tetragonal MgBe4B3 [P4/mmm] by r2SCAN → density 2.25 g cm⁻³, cohesive energy 4.44 eV per atom, DOS(E_F) 0.20 per eV per atom
orthorhombic Al2Se3 [Pnma] by a learned potential, which relaxed it where DFT didn't → MLIP-relaxed volume 25.94 Å³/atom, formation energy of the structure optimised solely with a machine-learnt potential -1.031 eV per atom, energy above the hull after geometry optimization with a machine-learning force field alone 31 meV per atom
tetragonal BiCuOTe [P4/nmm] by HSE06 → calculated band-gap energy 0.43 eV; vs experiment: band gap = 0.4 eV (optical measurement)
orthorhombic LaRhSb [Pnma] by PBE → volume 23.7 Å³/atom
hexagonal RaBr2 [P-62m] by r2SCAN+rVV10 → density 5.96 g cm⁻³, cohesive energy 4.05 eV per atom; vs experiment: RaBr2 (Pnma): density = 5.78 g/cm³
rhombohedral Ca3LuSb3 [R3c] by r2SCAN+rVV10 → volume 28.8 Å³/atom
tetragonal Tl2NiPdF6 [P4/mmm] by r2SCAN+U → formation energy from the elements -1.92 eV per atom
hexagonal MgNiGa [P63/mmc], NSP calculation by r2SCAN → elastic shear modulus 52 GPa, E 133 GPa
orthorhombic Li2SnS3 [Cmc21] by PBE → volume 22.8 Å³/atom; vs experiment: Li2SnS3 (C2/c): volume = 18.06 Å³/atom (296 K, diffraction)
orthorhombic TiRuAs [Ima2] by r2SCAN → density 8.36 g cm⁻³, cohesive energy 5.41 eV per atom, DOS(E_F) 0.50 per eV per atom
trigonal CuNb2CS2 [P3m1] by r2SCAN → formation energy from the elements -0.85 eV per atom
triclinic MnWO3F3 [P1] by r2SCAN+U → volume 13.0 Å³/atom
rhombohedral TlTaO3 [R3m] by HSE06 → calculated band-gap energy 1.49 eV
galaxite (MnAl2O4) by r2SCAN+U → density 4.15 g cm⁻³, signed distance to the hull of all other phases (positive above) -35 meV per atom; vs experiment: density = 4.04 g/cm³ (spinel, X-ray density)
orthorhombic TlCuHgTe2 [Pnma] by r2SCAN+rVV10 → formation energy from the elements -0.15 eV per atom
Ni4Sn7As6 [R-3] by r2SCAN → volume 20.0 Å³/atom